Calculated properties

formula; symmetry; measured; functional; result
germanium monosulfide; R3m; GeS (Pnma): smallest direct gap = 1.59 eV (single crystal, 295 K, photoreflectance); HSE06; computed smallest valence-to-conduction band separation at the same k-point 2.96 eV
rocksalt lithium chloride; Fm-3m; band gap = 9.4 eV (rock salt, mostly low-temperature values), density = 2.0753 g/cm³ (NaCl structure, 295 K); HSE06; "computed smallest valence-to-conduction band separation at the same k-point 7.78 eV; density 2.11 g/cm³"
MoAlNaO4F2; P21/c; -; HSE06; computed smallest valence-to-conduction band separation at the same k-point 5.59 eV
La2ZnO2I4; P-4m2; -; HSE06; computed smallest valence-to-conduction band separation at the same k-point 4.04 eV
SiOF2; P212121; -; r²SCAN+rVV10; computed smallest valence-to-conduction band separation at the same k-point 7.39 eV
Zn2HgSe2Br2; P-4m2; -; HSE06; computed smallest valence-to-conduction band separation at the same k-point 2.02 eV
lithium aluminum selenide; I-42d; LiAlSe2 (Pna21): band gap = 3.6 eV (powder, optical band gap); HSE06; "computed smallest valence-to-conduction band separation at the same k-point 4.00 eV; density 3.41 g/cm³; formation energy with respect to competing phases -91 meV/atom"
MgTeO4; Cmmm; -; r²SCAN; computed smallest valence-to-conduction band separation at the same k-point 1.65 eV
Nb2Ba4O9; P63/m; -; HSE06; computed smallest valence-to-conduction band separation at the same k-point 5.17 eV
potassium tribromide; Pbcn; -; r²SCAN+rVV10; computed smallest valence-to-conduction band separation at the same k-point 2.39 eV
beta-tin monosulfide; Cmcm; SnS (orthorhombic alpha, Pnma): smallest direct gap = 1.5 eV; HSE06; computed smallest valence-to-conduction band separation at the same k-point 0.95 eV
W2ZnLa2Ba2O12; R-3; band gap = 3.75 eV (powder, diffuse reflectance); HSE06; computed smallest valence-to-conduction band separation at the same k-point 4.75 eV
MgHgPO4; C2/c; -; HSE06; computed smallest valence-to-conduction band separation at the same k-point 4.17 eV
SnBaS2; P21/c; band gap = 2.4 eV (monoclinic); r²SCAN+rVV10; computed smallest valence-to-conduction band separation at the same k-point 2.17 eV
TaICl6; C2; -; HSE06; computed smallest valence-to-conduction band separation at the same k-point 3.00 eV
Ca3SbH9B2; P21; -; HSE06; "computed smallest valence-to-conduction band separation at the same k-point 2.71 eV; computed Eg^SOC 2.61 eV"
MgH3SCl3; Pm; -; HSE06; "computed smallest valence-to-conduction band separation at the same k-point 5.63 eV; density 2.10 g/cm³"
MoTe4Br; P-1; -; HSE06; computed smallest valence-to-conduction band separation at the same k-point 1.38 eV
KCrThS4; I4mm; -; HSE06; computed smallest valence-to-conduction band separation at the same k-point 1.62 eV
mercurous bromide; I4/mmm; density = 7.51 g/cm³; HSE06+D3; "computed smallest valence-to-conduction band separation at the same k-point 3.49 eV; density 7.86 g/cm³; formation energy with respect to competing phases -76 meV/atom"
perovskite cadmium titanate; Pnma; band gap = 2.8 eV (powder, diffuse reflectance); HSE06; computed smallest valence-to-conduction band separation at the same k-point 3.73 eV
PbSrO2; P21/m; -; HSE06; computed smallest valence-to-conduction band separation at the same k-point 3.32 eV
NH4CuMoS4; I-4; -; HSE06; computed smallest valence-to-conduction band separation at the same k-point 2.43 eV
cesium tetrafluoroborate; I4/mcm; -; r²SCAN; computed smallest valence-to-conduction band separation at the same k-point 8.29 eV
VTiLaO6; Cm; -; HSE06; computed smallest valence-to-conduction band separation at the same k-point 3.53 eV
ZnGeAsP; Pmc21; -; HSE06; "computed smallest valence-to-conduction band separation at the same k-point 0.49 eV; density 4.74 g/cm³"
NaLi3Zr2N4; P3m1; -; HSE06; computed smallest valence-to-conduction band separation at the same k-point 2.30 eV
CdBaGeS4; I-4; CdBaGeS4 (orthorhombic, Fdd2): band gap = 2.58 eV; HSE06; computed smallest valence-to-conduction band separation at the same k-point 3.12 eV
rhombohedral tin telluride; -; SnTe (rock-salt, Fm-3m): band gap = 0.3 eV (0 K, direct); HSE06; computed smallest valence-to-conduction band separation at the same k-point 0.34 eV
AlVO4; I-4; -; HSE06; computed smallest valence-to-conduction band separation at the same k-point 5.19 eV
Sr3W2O9; C2/c; -; r²SCAN; computed smallest valence-to-conduction band separation at the same k-point 3.29 eV
GaSiS; R-3m; -; HSE06; computed smallest valence-to-conduction band separation at the same k-point 1.87 eV